Simulation summary

According to DFT-r2SCAN, CdZn3S2Se2 (Cmm2) has an electron effective mass of 0.15 electron masses. At the v2-sregTM level, monoclinic Ba2InSbP (P2_1/m) (P = 2 GPa) shows a density of states within about 0.2 eV of the Fermi level of 0.484 states/eV per atom. According to DFT-PBEsol, cubic Laves phase ScCo2 (constrained to the UCo2 lattice) has a lowest optical phonon at the zone centre (negative if imaginary) of 155.3 cm⁻¹. At the HSE06+D3(BJ) level, triclinic C3F6 (P-1) (P = 1 GPa) shows a theoretical band gap of 6.66 eV. In experiments on Bi0.5Na0.5TiO3 (rhombohedral perovskite, R3c), the band gap is 3.3 eV. At the mBJ level, rhombohedral sodium bismuth titanate (R3) shows a theoretical band gap of 3.26 eV. According to DFT-HSE06, trigonal RbMgCrCl6 (P312) has a volume of 28.7 Å³ per atom. According to DFT-PBEsol, triclinic Ca2MgMoO6 (P-1) (constrained to the Sr2MgMoO6 lattice) has an onset of strong absorption (10 per μm) of 2.777 eV, a reflectance at 589 nm of 19.89 %, a refractive index at 589 nm of 2.610, an extinction coefficient at 589 nm of 0.000, a refractive index at 193 nm of 2.542 and an extinction coefficient at 193 nm of 0.201. According to r2SCAN+rVV10, C5H6N2O5 (P-1) (-1.2% biaxial strain in the (001) plane) has a hole mass (harmonic mean over directions) of 2.173 m_e. According to PET-OMat-S (machine-learned potential), cubic NaYCo4O8 (F-43m) has a lowest optical phonon at the zone centre (negative if imaginary) of 163.3 cm⁻¹. According to HSE06+D3(BJ), monoclinic ordered AlGeTe0.75S0.25 (Pm) has a theoretical band gap of 1.33 eV. When ScB12 (Fm-3m) is measured, the volume is 7.80 Å³/atom (diffraction). At the DFT-r2SCAN level, cubic scandium dodecaboride shows a volume of 7.8 Å³ per atom. At the MS-PBEl level, orthorhombic ordered Mg0.5Zn0.5SnAs2 (Ama2) (remark: doubtful: it includes the strain energy of another functional's geometry) shows an energy relative to the I-4 order of 29.80 meV/atom. According to TASK, SiCl4 (I-43m) (at 0.5 GPa) has a hole mass (harmonic mean over directions) of 2.439 m_e and a median energy of the optical transitions of 12.80 eV. At the SevenNet-0 (machine-learned potential) level, rhombohedral Mg4Rh2CoAu (R-3m) shows a shear modulus (Hill average) of 24.89 GPa, a Young's modulus (Hill average) of 68.61 GPa, an elastic constant C11 of 151.5 GPa, an elastic constant C12 of 73.11 GPa, an elastic constant C13 of 56.19 GPa and an elastic constant C33 of 169.4 GPa. According to DFT-r2SCAN, monoclinic BaAg2GeSSe3 (Cm) (-1.5% [100] uniaxial strain) has a volume of 25.9 Å³ per atom. According to DFT-r2SCAN, rhombohedral ordered Hg0.5Mg0.5Se0.5Te0.5 (R3m) has a lattice constant a of 4.481 Å, a lattice constant c of 21.64 Å, a density of 5.711 g/cm³ and a mean distance to the nearest neighbour of 2.653 Å.